Calculated properties

Crystal, Space group, System, lab value, Functional, Remark, Result
ordered Ba0.5Sr0.5GaAl, P4mm, -, -, MGGAC, -, electronic density of states near the Fermi level (within about 0.4 eV) 0.211 states/eV per atom
V4CrFe3, P4/mmm, "neutral Cr-on-V antisite (8-fold site), 32-atom cell, from the pure elements", -, PBEsol, -, defect formation enthalpy ΔHf 0.6 eV
ordered Ta0.5Nb0.5P, Pc, "V_P⁰ center (next to 1 Nb and 5 Ta), 32-atom host supercell, chemical potentials taken from the elemental phases", -, BEEF-vdW, doubtful: it includes the strain energy of another functional's geometry, defect formation enthalpy ΔHf 4.3 eV
Ni4PdFe, C2/m, -, -, PBEsol+SOC, -, magnetic moment per atom 0.9 μB per atom
Ta6CrAlC4, P-6m2, "neutral Ta vacancy (site 1 of 3), 48-atom cell, from the pure elements", -, r2SCAN, -, defect formation enthalpy ΔHf 3.3 eV
AlGa3N3P, R3m, -, -, r2SCAN, -, computed widest gap in the density of states around EF 0.439 eV; computed HOMO-LUMO gap 0.439 eV
HfZr2Ag, -, "(110) film, about 9 Å thick, with Ti for the outermost Zr", -, PBEsol, -, electron work function 3.8 eV
rhombohedral divanadium trioxide, -, "(11-20) face, film thickness 7.2 Å", -, HISS, doubtful: it includes the strain energy of another functional's geometry, surface formation energy 1.8 J/m2
GaNbTiC, P-6m2, "Si_C center, doped with 25% silicon", -, LDA, -, electronic density of states near the Fermi level (within about 0.4 eV) 0.456 states/eV per atom
α-germanium(II) sulfide, -, "2D slab, 2L", GeS (Pnma): electron affinity = 4.11 eV (photoemission ionisation energy minus band gap), PBE0@PBE, -, electron affinity 2.9 eV
In2Co, Fddd, -, "a = 5.282, b = 9.402, c = 17.846 Å (diffraction, on the paper's own axes), density = 8.68 g/cm³ (CuMg2 type)", r2SCAN, -, a-axis length 5.167 Å; b-axis length 9.467 Å; c-axis lattice parameter 17.68 Å; mass per unit volume 8.862 g/cm³; mean nearest-neighbor separation 2.658 Å; shortest interatomic distance 2.653 Å
CoPt3, Pm-3m, "Ga substituting for Pt, 16.7% Ga", -, PBEsol, -, electronic density of states near the Fermi level (within about 0.4 eV) 1.194 states/eV per atom; degree of spin polarisation around EF -50.24 %; M_tot per cell 4.377 μB; max. atomic spin moment ms 1.689 μB
Ir3RuCa2Si4, P-4m2, "Sr_Ca center, 1 out of 8", -, HSE06, -, electronic density of states near the Fermi level (within about 0.4 eV) 0.336 states/eV per atom
CaGa4O7, C2/c, "S substituting for O (site 1 of 4), 1 in 14", -, r2SCAN, -, substitution energy 3.1 eV
Pt3FeV2, Cmmm, "(010) face, film thickness 5.7 Å", -, PBEsol, not the ground state; doubtful, computed band gap Eg 0.0 eV
TaSi7C8, R3m, "N_C center (site 7 of 8), doped with 12.5% nitrogen", -, r2SCAN, doubtful: the result may have an error that comes from the set-up or the analysis, average distance from the impurity site to the 4 nearest atoms 2.112 Å